Task: estimate the GGA-PBE result for Cd4PdPtZn2 (space group Pmm2) (1 + 1 superlattice).
Answer: E_f -0.20 eV/atom

Task: estimate the PBE0@PBE result for a two-dimensional structure of BiSbSe2Te (two layers, turned 180°, Se over Sb).
Answer: computed smallest direct gap 1.540 eV

Q: What does GGA-PBE give for ordered CdTe0.5Se0.5 (space group P4/nmm) (2 + 2 superlattice)?
A: The D_calc is 6.796 g cm⁻³, the average nearest-neighbor distance is 2.858 Å, the lattice parameter a is 4.195 Å, the unit-cell edge length c is 11.98 Å, the average distance from Te to its 6 nearest neighbors is 3.035 Å and the average distance from Se to its 6 nearest neighbors is 2.920 Å.

Experiment gives Co2SnTi (Fm-3m) an ordered moment of 1.03 μB (for Co, Moment per Co).
Q: What does GGA-PBEsol give for Heusler Co2SnTi (space group Fm-3m)?
A: The DOS near EF (about ±0.4 eV) is 0.525 states/eV per atom, the spin polarization around the Fermi energy is 11.85 % and the highest spin magnetic moment among all atomic sites is 1.011 μB.

Task: estimate the HSE result for a two-dimensional structure of ordered GaTe0.5Se0.5 (remark: doubtful).
Answer: EA 3.83 eV

Q: What does MACE-MPA-0 (machine-learned potential) give for ordered Hf0.5Zr0.5N (space group P-6m2)?
A: The V/N is 12.0 Å³ per atom.

Q: What does MACE-MPA-0+D3(BJ) (machine-learned potential) give for LiNaO6Ta2 (space group R3)?
A: The elastic constant C44 is 78.32 GPa, the maximum zone-centre vibrational frequency of the computational cell is 931.9 1/cm, the Poisson's ratio νH in the Hill approximation is 0.238, the polycrystalline longitudinal sound velocity is 5.689 km/s, the transverse wave speed cT in a polycrystalline solid is 3.337 km/s and the Debye temperature from elastic constants is 489.3 K.

Q: What does PBEsol+U give for MgFeS2O8 (space group Amm2) (2 + 2 superlattice)?
A: The net magnetic moment μ is 0.33 μB per atom.

Task: estimate the PET-OMat-S (machine-learned potential) result for Ag4LaTh (space group P6/mmm) (2 + 2 superlattice).
Answer: bulk modulus 64 GPa

Task: estimate the GGA-PBE result for ScNbO4 (space group Cmmm).
Answer: lattice parameter a 6.701 Å, cell length b 6.919 Å, unit-cell edge length c 3.134 Å, D_calc 4.613 g cm⁻³, average nearest-neighbor distance 2.008 Å and average distance from Nb to its 6 nearest neighbors 2.008 Å

Task: estimate the GGA-PBE result for Ba3BiSbSr (space group Pmmm) (2 + 2 superlattice).
Answer: E_f -0.83 eV/atom

Q: What does DFT-LDA give for a sheet of SbGaSe2S (two layers, parallel, Se over Se)?
A: The bilayer binding energy is 0.238 J m⁻².

Q: What does rev-vdW-DF2 give for BrClPd (space group Cc) (1 + 1 superlattice)?
A: The computed band-gap energy is 0.57 eV.

Q: What does r2SCAN+rVV10 give for a two-dimensional structure of Ge2S5Sb2?
A: The lattice parameter a is 3.844 Å, the average nearest-neighbor distance is 2.668 Å and the z_max − z_min of the atomic positions is 12.71 Å.

Q: What does PET-OMAD-S (machine-learned potential) give for Al2Ga2NP3 (space group Cm) (2 + 2 superlattice)?
A: The G_VRH is 43.91 GPa and the VRH Young's modulus is 111.6 GPa.

Task: estimate the PBE+D4 result for a two-dimensional structure of GaInSeTe (two layers, parallel, Se over a hollow) (remark: doubtful).
Answer: ionization potential 4.77 eV